{"formula": "ScTaO4", "sg": "Pnc2", "xc": "PBEsol", "calculated smallest direct gap [eV]": 3.606}
{"formula": "monoclinic Cd6S3Se2Te", "sg": "Cm, no. 8", "case": "+1.6% [010] uniaxial strain", "xc": "PBE", "calculated smallest direct gap [eV]": 0.515}
{"formula": "rutile-type silicon dioxide", "xc": "PBEsol", "calculated smallest direct gap [eV]": 5.626, "experiment": "optical gap = 8.75 eV (single crystal, 290 K, optical absorption threshold)"}
{"formula": "Pb2Se2VO8Cl", "sg": "P21", "case": "at 4 GPa", "xc": "HSE06", "calculated smallest direct gap [eV]": 2.213}
{"formula": "trigonal CdHgZn2S4", "sg": "P3m1, no. 156", "xc": "HSE06", "calculated smallest direct gap [eV]": 1.826}
{"formula": "trigonal ordered MoSe1.5Te0.5", "sg": "P3m1, no. 156", "case": "(0001) plane strained biaxially by -0.5%", "xc": "PBE0@PBE", "calculated smallest direct gap [eV]": 2.426, "experiment": "MoSe1.5Te0.5 (alloy, P63/mmc): optical gap = 1.42 eV (1 layer, photoluminescence peak)"}
{"formula": "La5YO9", "sg": "P3m1", "xc": "PBE0@PBE", "calculated smallest direct gap [eV]": 6.537}
{"formula": "MgCd2SnO4", "sg": "Amm2", "case": "-1% uniaxial strain along [010]", "xc": "HSE06@PBE", "calculated smallest direct gap [eV]": 1.125}
{"formula": "tetragonal ordered In0.75Ga0.25Se", "sg": "I-42m, no. 121", "xc": "r2SCAN", "calculated smallest direct gap [eV]": 0.627}
{"formula": "cubic magnesia", "sg": "Fm-3m, no. 225", "xc": "PBE", "calculated smallest direct gap [eV]": 4.488, "experiment": "band gap = 7.8 eV (direct)"}
{"formula": "trigonal PbHg3Zn2S6", "sg": "P3m1, no. 156", "xc": "HSE06@PBE", "remark": "doubtful: the step to a band edge, which was taken from another method's bands, may not hold here", "calculated smallest direct gap [eV]": 1.048}
{"formula": "rhombohedral Pb2SnHfO6", "sg": "R3m, no. 160", "case": "-4.5% strain along [11-20], no Poisson relaxation", "xc": "HSE06@PBE", "calculated smallest direct gap [eV]": 3.966}
{"formula": "trigonal InGa3TeSe3", "sg": "P3m1, no. 156", "xc": "PBE0@PBE", "calculated smallest direct gap [eV]": 1.664}
{"formula": "monoclinic Sc2InGaB2N6", "sg": "C2, no. 5", "xc": "r2SCAN", "calculated smallest direct gap [eV]": 2.314}
{"formula": "tetragonal BaCaZr2O6", "sg": "P4/mmm, no. 123", "xc": "HSE06+D3(BJ)", "calculated smallest direct gap [eV]": 5.141}
{"formula": "rhombohedral lithium aluminum ditelluride", "sg": "R3m, no. 160", "xc": "r2SCAN", "calculated smallest direct gap [eV]": 0.759}
{"formula": "trigonal WMoSTe3", "sg": "P3m1, no. 156", "case": "(0001) plane strained biaxially by -1.2%", "xc": "HSE06", "calculated smallest direct gap [eV]": 0.922}
{"formula": "rhombohedral Zn2Sc3AlO8", "sg": "R-3m, no. 166", "xc": "WC", "calculated smallest direct gap [eV]": 3.207}
{"formula": "Ge5Si9", "sg": "C2", "case": "+0.8% biaxial strain in the (001) plane", "xc": "PBEsol", "calculated smallest direct gap [eV]": 0.857}
{"formula": "zincblende carborundum", "xc": "GFN1-xTB (tight binding)", "calculated smallest direct gap [eV]": 3.830, "experiment": "smallest direct gap = 6.0 eV (cubic, 300 K)"}
{"formula": "α-trisilicon tetranitride", "sg": "P31c, no. 159", "case": "+1.6% [0001] uniaxial strain", "xc": "r2SCAN+rVV10", "calculated smallest direct gap [eV]": 5.516, "experiment": "unstrained Si3N4 (P31c): optical gap = 5.6 eV (powder, diffuse reflectance edge)"}
{"formula": "β-gallia", "sg": "C2/m, no. 12", "case": "(001) plane strained biaxially by +1.2%", "xc": "PBEsol", "calculated smallest direct gap [eV]": 2.081, "experiment": "unstrained Ga2O3 (β, C2/m): smallest direct gap = 4.9 eV (ARPES)"}
{"formula": "cubic lanthanum pyrosilicate", "sg": "Fd-3m, no. 227", "case": "-0.8% [001] uniaxial strain", "xc": "HSE06", "calculated smallest direct gap [eV]": 5.495}
{"formula": "rhombohedral LuBiAl2O6", "sg": "R3, no. 146", "xc": "mBJ", "calculated smallest direct gap [eV]": 4.037}